First-principles data

[PET-MAD-S 1.6+D3(BJ) (machine-learned potential)] TaN in I41md: second-order elastic constant C44 = 232.6 GPa, isotropic Poisson ratio (VRH) = 0.161, longitudinal sound speed in the polycrystalline material = 6.316 km/s, polycrystalline transverse sound velocity = 4.013 km/s, Debye temperature from elastic wave velocities = 597.7 K
[r²SCAN+D3(BJ)] TiWO5 (titanium tungsten oxide) in Pmn21, no. 31, (001) in-plane biaxial strain of +1.6%, no out-of-plane cell relaxation: computed smallest direct gap = 2.474 eV
[r²SCAN] PdAu in Imm2: total-energy difference E − E(ordered P4/nmm) = -28.85 meV/atom
[PBEsol+D3] Ca2ZnO2Cl2 in I4/mmm, no. 139, at a pressure of 5 GPa: lowest Γ-point phonon frequency excluding acoustic modes (imaginary reported as negative) = 119.0 cm-1
[HSE06@PBE] RbKPtI6 (rubidium potassium platinum iodide) in F-43m, no. 216, -0.75% [111] uniaxial strain: computed smallest direct gap = 0.962 eV
[PBE] K2NiF4 in I4/mmm: volume per atom = 15.6 Å^3/atom; vs measured: volume 14.99 Å³/atom (diffraction)
[PBEsol] Cu2InAlO4 (copper indium aluminum oxide) in P-3m1, no. 164, biaxially strained by -0.8% in the (0001) plane: energy relative to the unstrained structure = 1.291 meV/atom, mean in-plane normal stress in the tension-positive convention = -1.911 GPa
[GW (G0W0 from PBE)] α-LiAlO2 in R-3m, no. 166: computed energy band gap = 8.94 eV
[LDA (VWN)] AuZn in Fd-3m, on the lattice of LiZn: density of states within about 0.2 eV of the Fermi energy = 0.220 states/eV per atom, average electron speed at the Fermi level = 14.82 10⁵ m/s
[PBEsol] Cs2HfCl6 in Fm-3m, +3% biaxial strain in the (110) plane, other dimensions held: energy relative to the unstrained structure = 3.227 meV/atom, mean in-plane normal stress in the tension-positive convention = 0.636 GPa
[PBEsol] AlNbCSi in R3m, no. 160: ΔHf = -0.25 eV/atom
[PBEsol+D3(BJ)] GeSn7 in P-43m, no. 215, -0.8% [110] uniaxial strain: computed energy band gap = 0.00 eV
[PBEsol] Pb2ZrSnO6 (lead zirconium tin oxide) in Amm2, no. 38: volume per atom = 14.1 Å^3/atom
[TPSS] Fe2CoCu intermetallic in Cmmm, no. 65: net magnetization = 1.64 μB/atom
[PW91] NiCuSe2S2 in P2/m, no. 10: density of states within about 0.2 eV of the Fermi energy = 0.548 states/eV per atom
[HSE06@PBE] tetragonal LaOF: computed smallest direct gap = 7.078 eV
[PBEsol] Sc12MnCoTe4 (scandium manganese cobalt telluride) in P-62m, no. 189, biaxially strained by +1.5% in the (0001) plane: lattice strain perpendicular to the (0001) planes = -1.143 %
[PBEsol] HfTaV2Si4 (hafnium tantalum vanadium silicide) in Pmmm, no. 47: volume per atom = 14.5 Å^3/atom
[LDA] alpha-MoB, biaxially strained by -2.4% in the (001) plane (remark: doubtful): energy relative to the unstrained structure = 25.95 meV/atom
[vdW-DF-C09] 2H-WSe2 in P63/mmc, no. 194: computed energy band gap = 0.91 eV; vs measured: band gap 1.3 eV (2H, time-resolved ARPES)
[r²SCAN] α-Cr: bulk modulus = 279 GPa; vs measured: bulk modulus 162 GPa (bcc, 298 K, from elastic constants)
[rev-vdW-DF2] Hf2ZrS6 (hafnium zirconium sulfide), sheet, biaxially strained in plane by +1%: CBM depth below vacuum = 5.35 eV
[PBE] MgZnSe2 (magnesium zinc selenide) in P3m1, no. 156, biaxially strained by +1.6% in the (0001) plane: lowest Γ-point phonon frequency excluding acoustic modes (imaginary reported as negative) = 55.35 cm-1, orientationally averaged electronic relative permittivity εr,∞ = 5.915
[PBE] InCu7O4 in C2/m, +1% uniaxial strain along [001]: hole effective mass (harmonic mean over directions) = 1.521 m_0, energy relative to the unstrained structure = 0.101 meV/atom, uniaxial stress σ (positive in tension) = 0.211 GPa
[rVV10] MgO (magnesium oxide): bulk modulus = 152 GPa; vs measured: bulk modulus 160 GPa (periclase, isothermal)
[GFN1-xTB (tight binding)] GaAlP2 (gallium aluminum phosphide) in R3m, no. 160 (remark: without LO-TO splitting): ω_max(Γ) = 370 cm-1
[PET-MAD-S 1.6+D3(BJ) (machine-learned potential)] 413 MAX phase Ti4AlN3, uniaxial [0001] strain of +3%, laterally clamped: energy relative to the unstrained structure = 10.86 meV/atom, uniaxial stress σ (positive in tension) = 10.12 GPa
[PW91] TiSiC2 in R3m, -2% uniaxial strain along [0001]: computed smallest direct gap = 1.435 eV
[PBE] NaCu3OS in R3m, no. 160: volume per atom = 19.0 Å^3/atom
[PBE] Mn2Ag4GaPb in R-3m: volume per atom = 18.5 Å^3/atom
[PBE] Sr2AlTaO6 (strontium aluminum tantalum oxide) in P4/mmm, no. 123: ΔHf = -3.22 eV/atom
[PBEsol] CaMn2Sb2 in P-3m1, -1.6% biaxial strain in the (0001) plane: length of lattice vector a = 4.286 angstrom, c = 7.478 angstrom, density ρ = 5.492 g/cm^3, nearest-neighbor distance averaged over all atoms = 2.697 angstrom, minimum distance from Sb to its nearest neighbors = 2.586 angstrom, longest Sb bond length in the first coordination shell = 2.679 angstrom; vs measured: unstrained CaMn2Sb2 (P-3m1): a = 4.52, c = 7.456 Å (single crystal, 120 K, single-crystal XRD)